Within PET-OMat-S (machine-learned potential), 4H-SiC (uniaxially strained by -2.4% along [0001], zero transverse strain) is found to have a strain energy of 10.55 meV atom⁻¹ and a uniaxial tensile stress (negative in compression) of -13.58 GPa. BaAu5 [P6/mmm] was studied in DFT (PBEsol), where its ΔHf equals -0.4 eV atom⁻¹. Within AM05, wurtzite InSb (remark: doubtful) is found to have an elastic stiffness coefficient c44 of 16.62 GPa, a Poisson's ratio (Voigt–Reuss–Hill average) of 0.298, a hardness (Vickers, empirical estimate) of 2.917 GPa, a longitudinal sound velocity vl (polycrystalline) of 3.479 km s⁻¹, a shear sound speed (polycrystalline) of 1.866 km s⁻¹ and a Debye characteristic temperature from elastic data of 188.9 K. When InSb (F-43m) is measured, the Poisson's ratio is 0.298 (isotropic average of measured elastic constants), the Knoop hardness is 2.2 GPa, the longitudinal speed of sound is 3.8 km/s, the transverse speed of sound is 1.91 km/s (293 K) and the Debye temperature is 203 K. Within rVV10, ordered Ge0.25Sn0.75O [P4mm] is found to have a theoretical minimum direct band gap of 1.626 eV. Within PET-OMat-S (machine-learned potential), TaCu [P4/nmm] is found to have an energy relative to the CuPt-type phase of -131.5 meV atom⁻¹. Within DFT (PBEsol), TiNbN2 [I4_1/amd] is found to have a ΔHf of -1.6 eV atom⁻¹. Al4P3As [Amm2] was studied in GFN1-xTB (tight binding) (remark: without LO-TO splitting), where its maximum zone-center phonon frequency (no LO-TO splitting) equals 385 cm^-1. Within DFT (PBE), AuCuSn8 [C222] (uniaxially strained by +2% along [100], zero transverse strain) (remark: doubtful) is found to have an electronic DOS in a window of about ±0.2 eV centered on the Fermi energy of 0.462 states/eV per atom.